First-principles data

Task: estimate the rSCAN result for antifluorite Rb2Se.
Answer: calculated bandgap 2.13 eV

Q: What does LDA (VWN)+SOC give for TiNi2Sn (space group Fm-3m) (at 2 GPa)?
A: The calculated bandgap is 0.00 eV.
Experimentally, TiNi2Sn (Heusler, Fm-3m) at ambient pressure has a band gap of 0 eV (a metal, no gap).

Task: estimate the DFT (PBEsol) result for K2CuBr4 (space group P4/mmm) (on the lattice of K2PdBr4).
Answer: calculated bandgap 0.00 eV

Task: estimate the DFT (PBEsol) result for MgO (space group Fm-3m, #225) (at 9 gigapascals).
Answer: calculated bandgap 5.14 eV
When MgO (magnesia, Fm-3m) at ambient pressure is measured, the band gap is 7.8 eV.

Q: What does GW (G0W0 from PBE) give for ZnTe (space group F-43m, #216)?
A: The calculated bandgap is 2.28 eV.
When it is measured, the band gap is 2.25 eV (cubic, 300 K).

Task: estimate the DFT (PBEsol) result for TiRu2 (space group Cmmm, #65).
Answer: calculated bandgap 0.00 eV

Q: What does mBJ give for wurtzite ZnO (space group P63mc) (+1% biaxial strain in the (0001) plane)?
A: The calculated bandgap is 2.62 eV.
As measured, unstrained ZnO (P63mc) has a band gap of 3.44 eV.

Q: What does LDA (VWN) give for Ru2Al3 (space group I4/mmm, #139)?
A: The calculated bandgap is 0.00 eV.

Q: What does hybrid DFT (HSE06) give for ordered AlAs0.5Sb0.5 (space group P-4m2, #115)?
A: The calculated bandgap is 1.42 eV.

Task: estimate the PBE0@PBE result for ordered Ga0.5Al0.5N (space group P4/mmm, #123) (uniaxially strained by +1.5% along [110]).
Answer: calculated bandgap 3.03 eV

Q: What does rVV10 give for Ba2N (space group R-3m, #166)?
A: The calculated bandgap is 0.00 eV.
Experimentally, it has a band gap of 0 eV (metallic, no gap).

Q: What does HSEsol give for 3C-SiC (space group F-43m, #216) ((001) biaxial strain, ε = +1%)?
A: The calculated bandgap is 2.01 eV.
As measured, unstrained SiC (F-43m) has a band gap of 2.3 eV.

Q: What does LDA (VWN) give for AuGa2 (space group Fm-3m) (+1.5% biaxial strain in the (001) plane)?
A: The calculated bandgap is 0.00 eV.
Measurements on unstrained AuGa2 (CaF2 type, Fm-3m) find a band gap of 0 eV (a metal, no gap).

Task: estimate the DFT-LDA result for YScInN3 (space group P3m1, #156).
Answer: calculated bandgap 1.06 eV

Q: What does GW (G0W0 from PBE) give for LaYO3 (space group P3m1, #156)?
A: The calculated bandgap is 5.91 eV.

Q: What does DFT (PBEsol) give for Rb2PdC2 (space group P-3m1, #164)?
A: The calculated bandgap is 1.49 eV.
Measurements on it find an optical gap of 2.77 eV (at the absorption edge's inflection point, at an unstated temperature, by diffuse reflectance, on a powder).

Q: What does LDA (VWN) give for MoWC (space group Pmn21, #31)?
A: The calculated bandgap is 0.00 eV.

Task: estimate the HSE06@PBE result for TlInS2 (space group I4/mcm, #140).
Answer: calculated bandgap 1.26 eV
As measured, TlInS2 (layered, C2/c) has a band gap of 2.28 eV (fundamental absorption edge).

Q: What does DFT (PBE) give for rock-salt SrS (space group Fm-3m) (at 4 GPa)?
A: The calculated bandgap is 2.37 eV.
As measured, SrS (Fm-3m) at ambient pressure has a band gap of 4.1 eV (298 K).

Q: What does hybrid DFT (HSE06) give for graphite (C) (space group P63/mmc, #194) ((0001) biaxial strain, ε = +1.5%)?
A: The calculated bandgap is 0.00 eV.
In the lab, unstrained C (graphite, P63/mmc) shows a band gap of 0.0 eV (0 K).

Q: What does hybrid DFT (HSE06) give for TiNiSi (space group F-43m) (+1.2% uniaxial strain along [001])?
A: The calculated bandgap is 1.03 eV.

Q: What does PBE0@PBE give for AlBP2 (space group P-4m2) (-2.25% biaxial strain in the (110) plane, other dimensions held)?
A: The calculated bandgap is 1.74 eV.

Q: What does RPBE give for NaCl-type HfC?
A: The calculated bandgap is 0.00 eV.

Task: estimate the DFT (PBEsol) result for AlSb (space group F-43m, #216) (at 2 gigapascals).
Answer: calculated bandgap 1.07 eV
Experiment gives AlSb (zincblende, F-43m) at ambient pressure a band gap of 1.65 eV.

Task: estimate the hybrid DFT (HSE06) result for AlBNAs (space group R3m, #160) (uniaxially strained by -1% along [0001]).
Answer: calculated bandgap 1.06 eV

Q: What does HSE06@PBE give for CsNa3Cl4 (space group Pm-3m)?
A: The calculated bandgap is 4.89 eV.

Task: estimate the PBE0@PBE result for MgSiSe3 (space group R-3, #148).
Answer: calculated bandgap 2.17 eV

Task: estimate the DFT (PBE) result for Li2CaGeO4 (space group I-42m, #121) ((001) biaxial strain, ε = +4.5%).
Answer: calculated bandgap 3.68 eV

Q: What does PBE+D3(BJ) give for fluorite CaF2 (+4.5% (001) biaxial strain, out-of-plane dimension fixed)?
A: The calculated bandgap is 6.70 eV.
In the lab, unstrained CaF2 (Fm-3m) shows a band gap of 12.1 eV.

Task: estimate the PBE0 result for ordered ZnSe0.5Te0.5 (space group P-4m2, #115).
Answer: calculated bandgap 2.39 eV
In experiments on ZnSe0.5Te0.5 (alloy, F-43m), the band gap is 2.12 eV.

Task: estimate the hybrid DFT (HSE06) result for wurtzite InN (space group P63mc).
Answer: calculated bandgap 0.72 eV
As measured, InN (P63mc) has a band gap of 0.7 eV (photoluminescence).

Task: estimate the mBJ result for β-BaCu2S2.
Answer: calculated bandgap 1.12 eV
Experiment gives BaCu2S2 (phase not stated) a band gap of 2.3 eV.